Simulation summary

| Compound | Symmetry | System | Functional | Remark | Result | experimental value |
|---|---|---|---|---|---|---|
| LiHP2O6 | R32 | - | HSE06@PBE | - | calculated band gap 5.20 eV | - |
| TaNbCN | Cm | -1.2% uniaxial strain along [010] | PBEsol | - | density of states within about 0.4 eV of the Fermi level 0.381 states/eV per atom; energy relative to the unstrained cell 2.516 meV/atom; uniaxial stress, positive in tension -6.180 GPa | - |
| NaIF2 | R-3m | - | PBEsol+D3(BJ) | - | calculated band gap 2.25 eV | - |
| ordered Sc1.5Al1.5YN4 | Cm | -1.6% biaxial strain in the (010) plane | PBE | - | calculated smallest direct gap 1.136 eV | - |
| MgSnO2 | P4mm | at 1 GPa | PET-OMat-S+D3(BJ) (machine-learned potential) | - | volume 16.0 Å³/atom | - |
| KFeTe2 | C2/c | +1.5% biaxial strain in the (010) plane | PBE | - | largest spin moment on one atom 2.929 μB; energy relative to the unstrained cell 1.612 meV/atom; mean in-plane stress, positive in tension 0.496 GPa | - |
| MnFeCo2 | P4/mmm | - | PET-OMat-S (machine-learned potential) | - | lowest optical phonon at the zone centre (negative if imaginary) 162.6 cm⁻¹ | - |
| ordered Cd0.5Zn0.5Te | P-4m2 | - | HSE06@PBE | - | calculated band gap 1.69 eV | - |
| 1T-HfSe2 | P-3m1 | - | MACE-MPA-0+D3(BJ) (machine-learned potential) | - | shear modulus (Hill average) 25.80 GPa; Young's modulus (Hill average) 60.50 GPa; elastic constant C11 113.8 GPa; elastic constant C12 13.48 GPa; elastic constant C13 5.66 GPa; elastic constant C33 38.24 GPa | - |
| NaZnF3 | Pnma | - | PBE | - | volume 12.2 Å³/atom | volume 11.72 Å³/atom (293 K, diffraction) |
| Sb2O3 | P-3m1 | - | r2SCAN | - | calculated band gap 0.65 eV | Sb2O3 (senarmontite, Fd-3m): band gap 4.2 eV |
| ordered SrHf0.5Ti0.5O3 | I4/m | - | PBEsol | - | formation energy -3.33 eV/atom | - |
| YAlN2 | P3m1 | - | PBEsol | without LO-TO splitting | highest zone-center phonon frequency 705 cm-1 | - |
| RbMnSb | P4/nmm | - | TASK | - | net magnetic moment 0.00 μB/atom | - |
| BaSnHf2O6 | Pmm2 | +0.8% biaxial strain in the (001) plane | PBEsol | - | volume 14.3 Å³/atom | - |
| fluorite-type CoSi2 | Fm-3m | +4.5% shear strain between [001] and [110] | PBEsol | - | density of states within about 0.2 eV of the Fermi level 0.358 states/eV per atom; mean Fermi velocity 7.121 10⁵ m/s | - |
| Zr6CN3 | R3 | +2.25% uniaxial strain along [0001], other dimensions held | r2SCAN | - | calculated band gap 0.00 eV | - |
| Fe3Ag | Pm-3m | - | PET-OMat-S (machine-learned potential) | - | bulk modulus 127 GPa | - |
| LiO4Br | - | nanosheet | LAK | - | ionization energy 8.79 eV | - |
| HgZnSeTe | P2 | -1.5% biaxial strain in the (001) plane | HSE06@PBE | - | calculated smallest direct gap 0.981 eV | - |
| ordered Sn0.5Ge0.5S | P21/m | - | rev-vdW-DF2 | doubtful | mean electron effective mass 0.24 m_e | - |
| Ca2ZnO3 | Immm | - | PBEsol | - | volume 12.4 Å³/atom | - |
| Ta2VCN2 | Amm2 | - | PBE | - | density 11.20 g/cm³; mean distance to the nearest neighbour 2.014 Å; lattice constant a 2.903 Å; lattice constant b 9.041 Å; lattice constant c 5.118 Å; mean distance from the V site to its 3 nearest neighbours 1.935 Å | - |
| Cs3ZnCl5 | I4/mcm | +1.5% uniaxial strain along [100] | HSE06@PBE | - | calculated smallest direct gap 5.848 eV | - |
| Ge2SbGaTe5 | P3m1 | +1.5% biaxial strain in the (0001) plane | rev-vdW-DF2 | - | lattice constant a 4.255 Å; lattice constant c 16.43 Å; density 6.285 g/cm³; mean distance to the nearest neighbour 2.942 Å; shortest distance from Te to its first shell of neighbours 2.807 Å; longest distance from Te to its first shell of neighbours 3.203 Å | - |
| coesite (SiO2) | C2/c | -4.5% biaxial strain in the (001) plane, other dimensions held | Vashishta (force field) | without LO-TO splitting | highest zone-center phonon frequency 672 cm-1 | unstrained SiO2 (P42/mnm): highest zone-centre phonon 966.2 cm⁻¹ (Raman) |
| Ag2InSn | Cmmm | +2% biaxial strain in the (010) plane | PBEsol | doubtful | density of states within about 0.2 eV of the Fermi level 0.334 states/eV per atom | - |
| ordered InSe0.5S0.5 | - | nanosheet | HSEsol | - | electron affinity 4.14 eV | - |
| ZrVS4 | P-6m2 | +1% biaxial strain in the (0001) plane, other dimensions held | PBE+D3(BJ) | - | mean distance to the nearest neighbour 2.477 Å; shortest distance from Zr to its first shell of neighbours 2.536 Å; longest distance from Zr to its first shell of neighbours 2.536 Å | - |
| Si3CGe2 | Cm | +2% biaxial strain in the (010) plane | PBEsol | - | lattice constant a 16.18 Å; lattice constant b 3.561 Å; lattice constant c 7.508 Å; density 3.822 g/cm³; mean distance to the nearest neighbour 2.129 Å; shortest distance from Ge to its first shell of neighbours 2.283 Å | - |
| bcc Fe | - | - | r2SCAN | - | net magnetic moment 2.63 μB/atom | saturation moment per atom 2.2 μB (bcc) |
| ordered MoS1.25Se0.75 | P3m1 | +2% biaxial strain in the (0001) plane | PBE+D3(BJ) | - | strain normal to the (0001) plane -0.700 % | - |